DFT results

We ran r2SCAN on rhombohedral TaLaBa2O6 in R-3, no. 148 (remark: doubtful: the cell is unstable against strain in DFT) and found that its C11 is 163.1 GPa, its C12 is 157.2 GPa, its C13 is 92.64 GPa, its C33 is 179.8 GPa and its C44 is -5.75 GPa.
When LaInN2 in P4/mmm (at 12 GPa) is calculated with r2SCAN+rVV10, the calculated Eg is 0.00 eV.
When tetragonal AlLaO3 in I4/mcm, no. 140 (+1% equibiaxial strain in (001)) is calculated with PBE0@PBE, the calculated lowest direct bandgap is 6.134 eV. When unstrained AlLaO3 (perovskite, R-3c) is measured, the band gap is 5.6 eV.
When Ti2TaNb3N6 in Cm (+2.4% biaxial strain in the (100) plane, other dimensions held) is calculated with PBE, the average nearest-neighbour interatomic distance is 2.159 Å, the d_min(Ta–first shell) is 2.129 Å and the distance from tantalum to the furthest atom in its first coordination sphere is 2.253 Å.
When LiAlH4 in I41/a (+2% uniaxial strain along [001], other dimensions held) is calculated with PBEsol, the strain energy is 0.384 meV per atom and the uniaxial stress (tension positive) is 1.074 GPa.
We ran LDA on L12 SnMg3 and found that its heat of formation is -0.19 eV atom⁻¹.
When monoclinic PdNiGeSi in Pm, no. 6 is calculated with MACE-MPA-0 (machine-learned potential), the mean atomic volume is 14.3 Å³ per atom.
When hexagonal Cd2Cs2Cl3Br3 in P-6m2, no. 187 (+3% equibiaxial strain in (10-10)) is calculated with PET-OMAD-S (machine-learned potential), the strain energy is 4.997 meV per atom and the direction-averaged in-plane stress σip (positive for tension) is 0.780 GPa.
When trigonal MoTiCaO6 in P312, no. 149 (ε_[0001] = -2%, uniaxial) is calculated with PBEsol, the calculated Eg is 2.60 eV.
We ran AM05 on trigonal Ta3Ti3C4Si2 in P3m1, no. 156 and found that its heat of formation is -0.81 eV atom⁻¹.
We ran MACE-MPA-0 (machine-learned potential) on hexagonal Sn2Au3Ag3 in P-6m2, no. 187 and found that its wavenumber of the lowest-lying optical phonon at the Brillouin zone centre (negative if imaginary) is 28.59 cm-1.
We ran PBE on alpha-NaS (+2.4% equibiaxial strain in (0001)) and found that its a is 7.855 Å, its lattice parameter c is 5.345 Å, its density ρ is 1.920 g cm⁻³, its average nearest-neighbour interatomic distance is 2.550 Å, its d_min(Na–first shell) is 2.912 Å and its distance from sodium to the furthest atom in its first coordination sphere is 2.999 Å. In the lab, unstrained NaS (α, Na2O2 type, P-62m) shows a = 7.629, c = 5.394 Å (X-ray diffraction) and a density of 2.01 g/cm³.
When monoclinic Al2GaN3 in Cm, no. 8 (Cm atomic arrangement with 44% mixed pairs) is calculated with PBE, the calculated Eg is 3.15 eV. Experiment gives Al2GaN3 (alloy, P63mc) a band gap of 4.87 eV (film, optical transmittance and reflectance).
When Ba3SrZr2Nb2O12 in I4mm is calculated with PBEsol, the heat of formation is -3.14 eV atom⁻¹.
We ran r2SCAN on cuprite Cu2O and found that its bulk modulus is 130 GPa. As measured, it has a bulk modulus of 111.96 GPa (298 K, adiabatic).
When a sheet of GaS (biaxially strained in plane by +2.4%) is calculated with HSE06@PBE, the calculated lowest direct bandgap is 2.625 eV.
When rhombohedral Sr2NBr in R-3m, no. 166 is calculated with optB88-vdW, the mean atomic volume is 24.5 Å³ per atom. As measured, it has a volume of 24.37 Å³/atom (diffraction).
When rhombohedral Zn4CdS4Se in R3m, no. 160 (+1.5% (0001) biaxial strain, out-of-plane dimension fixed) is calculated with PET-MAD-S 1.6 (machine-learned potential), the strain energy is 4.663 meV per atom and the direction-averaged in-plane stress σip (positive for tension) is 2.235 GPa.
When rhombohedral Al2PAs in R3m, no. 160 is calculated with PBEsol, the harmonic mean of the directional hole effective masses is 0.279 mₑ, the arithmetic mean of the Voigt and Reuss shear moduli is 42.50 GPa, the modulus of elasticity (Hill average) is 108.2 GPa, the C11 is 144.2 GPa and the C12 is 51.21 GPa.
We ran PBE on trigonal HgMgO2 in P3m1, no. 156 and found that its mean atomic volume is 15.0 Å³ per atom.
When tetragonal ZnCaO2 in I41/amd, no. 141 is calculated with PBEsol, the conduction-band effective mass is 0.34 mₑ.
When zinc-blende SiGe is calculated with r2SCAN (remark: doubtful: it includes the strain energy of another functional's geometry), the heat of formation is 0.02 eV atom⁻¹.
We ran PBE on Sn2S3Se in P3m1 (remark: doubtful: it includes the strain energy of another functional's geometry) and found that its heat of formation is -0.29 eV atom⁻¹.
When CoRuAl2 in P4/mmm is calculated with PBE, the mean atomic volume is 12.7 Å³ per atom.
We ran PBE on monoclinic Ga3InN2As2 in Pm, no. 6 (ε_[010] = -0.5%, uniaxial) and found that its distance from indium to the furthest atom in its first coordination sphere is 2.665 Å and its mean lateral strain ε_lat is 0.134 %.
We ran r2SCAN on trigonal YGdO3 in P3m1, no. 156 (lattice fixed to that of LaYO3) and found that its calculated Eg is 4.12 eV.
We ran GFN1-xTB (tight binding) on 2H-Ge (ε_[11-20] = +1%, uniaxial) and found that its strain energy is 0.640 meV per atom and its uniaxial stress (tension positive) is 0.857 GPa.
When a sheet of GeSnS2Se2 (biaxially strained in plane by -2.4%) is calculated with PBEsol, the electron affinity χ is 5.40 eV.
When MgZnCo2F10 in C2 is calculated with LAK (remark: doubtful: it includes the strain energy of another functional's geometry), the heat of formation is -2.78 eV atom⁻¹.
When orthorhombic CuNiRu in Fmm2, no. 42 (at p = 10 GPa) is calculated with PBE, the distance from ruthenium to the furthest atom in its first coordination sphere is 3.057 Å and the volumetric strain is -4.442 %.
When orthorhombic K2PO3F in Pnma, no. 62 (ε_[100] = +2.4%, uniaxial) is calculated with PBEsol, the conduction-band effective mass is 0.53 mₑ.
We ran PBE on trigonal Al6Zr10O in P-31m, no. 162 (-3.6% equibiaxial strain in (11-20)) and found that its mean atomic volume is 18.5 Å³ per atom.